[GGA-PBEsol] bismuth selenide in Pccn, orthorhombic: average volume per atom = 30.6 Å3/atom [observed: Bi2Se3 (R-3m): volume 28.38 Å³/atom (diffraction)]
[AM05] InNbTaC in P-3m1, trigonal: average volume per atom = 15.3 Å3/atom
[GGA-PBEsol] RhNiSi3Ge in P2/m: average volume per atom = 14.5 Å3/atom
[PET-OMat-S (machine-learned potential)] Zr6CN4O in C2, monoclinic: average volume per atom = 12.3 Å3/atom
[r²SCAN] In6C3N2 in R-3m: average volume per atom = 16.6 Å3/atom
[Stillinger-Weber (force field)] Zn3STe2 in C222, orthorhombic, P2 ordered phase (remark: doubtful: it relaxed to a cell whose proportions differ from the given one's by over 8%): average volume per atom = 23.9 Å3/atom
[r²SCAN] AlYCO in R-3m, rhombohedral, uniaxial strain ε = -1.6% along [11-20]: average volume per atom = 13.2 Å3/atom
[r2SCAN+D3(BJ)] β-PbO in Pbcm, at 1 GPa: average volume per atom = 18.7 Å3/atom [observed: PbO (Pbcm) at ambient pressure: volume 19.30 Å³/atom (diffraction)]
[r2SCAN+SOC] Sn2TiSc3N2 in P3m1, trigonal: average volume per atom = 16.2 Å3/atom
[r²SCAN] PbHSeBr in P6_3mc, hexagonal: average volume per atom = 28.5 Å3/atom
[MACE-MPA-0 (machine-learned potential)] Ni6Ti2HfMg3 in Cmmm, orthorhombic: average volume per atom = 14.9 Å3/atom
[r²SCAN] SnGe2SeTe2 in Cm, monoclinic, uniaxial strain ε = -1.5% along [010]: average volume per atom = 28.3 Å3/atom